Computed values

crystal	symmetry	system	functional	κC/(κP + κC) at 300 K (phonon BTE, ML potential) [%]	τ_4ph⁻¹/τ_tot⁻¹ for heat-carrying phonons at T = 300 K (machine-learned potential, Boltzmann equation) [%]	cutoff MFP giving half of the total lattice thermal conductivity at 300 K by the BTE with a machine-learned force field [nm]	phonon thermal conductivity along a at 300 K from the BTE with MLIP force constants [W/m-K]	κ_lat along the b axis at 300 K from the phonon Boltzmann equation with a machine-learned potential [W/m-K]	lattice thermal conductivity κL in the c direction at 300 K from the phonon BTE with a machine learning interatomic potential [W/m-K]	lab value
chalcopyrite CuBS2	-	temperature: 300	Boltzmann equation in PET-MAD, on a structure that the potential relaxed and DFT didn't	2.44	10.8	164.4	9.79	9.79	11.58	-
CaAl4ON4	R3m	temperature: 300	Boltzmann equation in PET-MAD, on a structure that the potential relaxed and DFT didn't	0.00	3.0	65.0	73.38	73.38	29.71	-
CaAlON	P3m1	temperature: 300	Boltzmann equation in PET-MAD, on a structure that the potential relaxed and DFT didn't	1.00	3.0	39.4	31.66	31.66	28.79	-
Sr11GaSb9	Iba2	temperature: 300	Boltzmann equation in PET-MAD, on a structure that the potential relaxed and DFT didn't	42.61	10.2	16.5	0.51	0.48	0.53	-
Li2HfTiRhIrGeSi	R3m	temperature: 300	Boltzmann equation in PET-OMat, on a structure that the potential relaxed and DFT didn't	1.47	4.1	43.9	10.21	10.21	6.48	-
Cs2BiSc5Te10	C2/m	temperature: 300	Boltzmann equation in PET-MAD, on a structure that the potential relaxed and DFT didn't	12.41	9.4	21.3	0.48	1.56	0.85	-
LaMg2SbO6	R3	temperature: 300	Boltzmann equation in PET-MAD, on a structure that the potential relaxed and DFT didn't	6.72	5.2	51.3	4.68	4.68	4.26	-
aluminium antimonate (AlSbO4)	I41md	temperature: 300	Boltzmann equation in PET-MAD, on a structure that the potential relaxed and DFT didn't	1.66	2.2	64.4	24.43	24.43	32.38	-
LiLaPt2O4	P42/mmc	temperature: 300	Boltzmann equation in PET-MAD, on a structure that the potential relaxed and DFT didn't	3.10	6.9	37.9	6.45	6.45	17.40	-
Cu2MgGeTe4	I-42m	temperature: 300	Boltzmann equation in PET-MAD, on a structure that the potential relaxed and DFT didn't	0.92	15.8	132.1	7.84	7.84	7.27	-
lanthanum oxyselenide (La2O2Se)	P-3m1	temperature: 300, grain: 50	Boltzmann equation in PET-MAD, on a structure that the potential relaxed and DFT didn't	1.34	6.1	34.5	8.76	8.76	7.27	-
PtSiS	P213	temperature: 300	Boltzmann equation in PET-MAD, on a structure that the potential relaxed and DFT didn't	0.22	5.0	226.7	41.72	41.72	41.72	-
Rb3Ag2GaSe4	P21/c	temperature: 300	Boltzmann equation in PET-MAD, on a structure that the potential relaxed and DFT didn't	57.91	15.7	4.0	0.25	0.29	0.27	-
VOF3	Cc	temperature: 300	Boltzmann equation in PET-MAD, on a structure that the potential relaxed and DFT didn't	15.00	14.0	7.1	1.26	1.33	1.73	-
In5AsP4	I-4m2	temperature: 300	Boltzmann equation in PET-MAD, on a structure that the potential relaxed and DFT didn't	0.36	25.0	637.0	37.44	37.44	24.58	-
Cs3TlTe3	Cmce	temperature: 300	Boltzmann equation in PET-MAD, on a structure that the potential relaxed and DFT didn't	32.17	14.8	8.8	0.25	0.24	0.26	-
YGeAsO6	P312	temperature: 300	Boltzmann equation in PET-MAD, on a structure that the potential relaxed and DFT didn't	1.86	2.5	44.7	16.86	16.86	12.59	-
Zn2PdO3	P-4m2	temperature: 300	Boltzmann equation in PET-MAD, on a structure that the potential relaxed and DFT didn't	0.73	10.9	77.5	34.17	34.17	20.38	-
Mg2VO3	P-3m1	temperature: 300	Boltzmann equation in PET-OMat, on a structure that the potential relaxed and DFT didn't	1.64	11.5	17.9	22.27	22.27	17.80	-
CaPt3O6	Cmmm	temperature: 300	Boltzmann equation in PET-MAD, on a structure that the potential relaxed and DFT didn't	0.48	4.5	162.7	45.61	34.02	53.87	-
HfPtSi	F-43m	temperature: 300	Boltzmann equation in PET-MAD, on a structure that the potential relaxed and DFT didn't	0.20	7.6	162.5	31.13	31.13	31.13	-
NbIrSi	F-43m	temperature: 300	Boltzmann equation in PET-MAD, on a structure that the potential relaxed and DFT didn't	0.27	3.1	203.4	35.22	35.22	35.22	-
Fe2GeO5	Imm2	temperature: 300	Boltzmann equation in PET-OMat, on a structure that the potential relaxed and DFT didn't	1.78	7.8	46.0	27.40	8.72	8.68	-
Cs4SnSeS3	P-43n	temperature: 300	Boltzmann equation in PET-MAD, on a structure that the potential relaxed and DFT didn't	33.63	9.3	33.3	0.42	0.42	0.42	-
MgMnSnO4	P4122	temperature: 300, grain: 50	Boltzmann equation in PET-OMat, on a structure that the potential relaxed and DFT didn't	4.34	3.1	97.7	9.19	9.19	10.28	-
NaF	P63/mmc	temperature: 300	Boltzmann equation in PET-MAD, on a structure that the potential relaxed and DFT didn't	4.02	25.0	10.0	9.44	9.44	8.58	NaF (Fm-3m): thermal conductivity = 18.4 W/(m K) (300 K), thermal conductivity = 18.7 W/(m K) (295 K, experimental value quoted from Smirnov)
Cs4MgBi2	Pbca	temperature: 300	Boltzmann equation in PET-MAD, on a structure that the potential relaxed and DFT didn't	39.99	15.8	9.1	0.21	0.24	0.26	-
HfTiNiPtSn2	P3m1	temperature: 300	Boltzmann equation in PET-MAD, on a structure that the potential relaxed and DFT didn't	1.87	3.8	56.3	8.14	8.14	5.15	-
TiTaIr2SiAs	P-4m2	temperature: 300	Boltzmann equation in PET-MAD, on a structure that the potential relaxed and DFT didn't	0.20	3.4	96.7	20.04	20.04	14.08	-
Mg3V2F10	C2/m	temperature: 300	Boltzmann equation in PET-OMat, on a structure that the potential relaxed and DFT didn't	6.73	8.3	15.5	6.04	14.76	6.44	-
KFePtO4	P2/m	temperature: 300	Boltzmann equation in PET-OMat, on a structure that the potential relaxed and DFT didn't	1.85	6.3	25.6	7.71	16.75	2.51	-
barium nickel trioxide (BaNiO3)	P63/mmc	temperature: 300, grain: 50	Boltzmann equation in PET-MAD, on a structure that the potential relaxed and DFT didn't	0.83	11.4	24.1	3.13	3.13	43.89	-